DFT results

- monoclinic AlGaIn₂Se₂Te₂ [Pm, No. 6]: PBE+D3(BJ) calculated energy band gap 0.26 eV
- PtZn, thin film exposing the (001) face, about 7 Å thick: r2SCAN meta-GGA work function 4.92 eV
- Ni2GeSi [P21/m], neutral Ni-on-Ge antisite, 32-atom cell, from the pure elements: r2SCAN meta-GGA (remark: doubtful: it includes the strain energy of another functional's geometry) formation energy E_f 1.34 eV
- monoclinic CCdN₂ [C2/m, No. 12]: DFT (PBEsol) mean atomic volume 13.1 A^3/atom [experimental value: CCdN2 (R-3m): volume = 13.10 Å³/atom (diffraction)]
- gamma-GaSe [R3m, No. 160], ultrathin sheet, 3 layers: PBE+D3(BJ) calculated energy band gap 1.24 eV [experimental value: GaSe (R3m): band gap = 2.3 eV (film, doped, 3 layers, 77 K, Scanning tunnelling spectroscopy)]
- monoclinic STe₂ [C2, No. 5]: PBE+D3 (remark: doubtful: it includes the strain energy of another functional's geometry) ΔH_mix from the P3121 end members S and Te 21.41 meV/atom
- tetragonal NbPS₄ [I-4, No. 82], (100) slab, 8.4 Å film: revPBE (remark: doubtful: the cells may differ in a second way, such as a distortion that only some of them made, so their differences needn't come from the stated change) ionization energy 5.82 eV
- orthorhombic IrS₂ [Pnma, No. 62], As-for-S substitution (AsS) (site 4 of 4), 1 in 32: SevenNet-0+D3(BJ) (machine-learned potential) substitution energy 0.19 eV
- η2-AlCu, Ga-for-Al substitution (GaAl) (next to 3 Al and 8 Cu), 20% Ga: r2SCAN meta-GGA density of states within about 0.4 eV of the Fermi energy 0.201 states/eV per atom
- ZnSnBr6, Al substituting for Sn in a sheet, 1 in 4: PBE+D3(BJ) total spin magnetic moment of the cell 1 μ_B, largest atomic spin magnetic moment 0.125 μ_B
- hexagonal O₂Ti [P6₂22, No. 180]: r2SCAN meta-GGA mean atomic volume 19.8 A^3/atom [experimental value: O2Ti (P42/mnm): volume = 10.38 Å³/atom (diffraction)]
- SnSb2Te4 [R-3m], sheet, 2 layers: rev-vdW-DF2 calculated lowest direct bandgap 0.350 eV
- Al4SiO8 [C2/m]: rigid-ion Morse (force field) (remark: without LO-TO splitting) highest phonon wavenumber at q = 0 (without LO–TO splitting) 971 cm-1
- orthorhombic Ag₈K₂Se₃Te₃ [Pmm2, No. 25], La-for-K substitution (LaK) (19-fold site), 1 in 4: r2SCAN+D3(BJ)-ATM+SOC (remark: doubtful: it includes the strain energy of another functional's geometry) substitution energy -2.36 eV
- Ag, (311) slab, 12.5 Å film: DFT (PBE) nearest-neighbor distance averaged over all atoms 2.880 Å, slab thickness d between the centres of the outermost atoms 11.06 Å, shortest nearest-neighbor distance 2.854 Å
- tetragonal Ag₂AuTi [P4/mmm, No. 123], (110) slab, 9.5 Å film: EAM (force field) surface energy σ 0.83 J/m²
- alpha-Fe: RPBE density of states within about 0.4 eV of the Fermi energy 0.952 states/eV per atom, spin polarisation in the vicinity of the Fermi level 21.38 %, largest atomic spin magnetic moment 2.297 μ_B [experimental value: ordered moment = 2.22 μB (bcc, for Fe, polarised neutron diffraction)]
- CuPt-ordered InGaAs2 [R3m], (11-20) surface, 12.5 Å film: HSE06 hybrid DFT electron affinity 3.86 eV
- trigonal F₃LiNa₂ [P-3m1, No. 164]: DFT (PBE) unit cell dimension a 3.182 Å, unit-cell edge length c 7.876 Å
- tetragonal Au [I4/mmm, No. 139], Mn at a substitutional site (MnAu), under +1.6% of biaxial strain in the (001) plane, 1 in 27: DFT (PBEsol) unit cell dimension a 2.931 Å, unit-cell edge length c 3.920 Å, average distance from the impurity site to the 12 nearest atoms 2.830 Å, change in cell volume per atom -1.022 %
- trigonal BeS₂SeZn₂ [P3m1, No. 156], (11-20) slab, 3.7 Å film: DFT (PBEsol) electron affinity 3.02 eV
- rhombohedral H₆Na₂O₆Sn [R-3, No. 148]: PET-OMat-S+D3(BJ) (machine-learned potential) mean atomic volume 9.5 A^3/atom
- rhombohedral GaInSSe [R3m, No. 160], Cd-for-In substitution (CdIn), 1 in 7: PBE+D3(BJ) calculated largest spacing between adjacent energy levels near the Fermi level 0.427 eV, calculated energy separation between the highest filled and lowest empty states 0.000 eV
- cubic O₃SrTi, S-for-O substitution (SO), 1 in 24: DFT (PBEsol) substitution energy 4.72 eV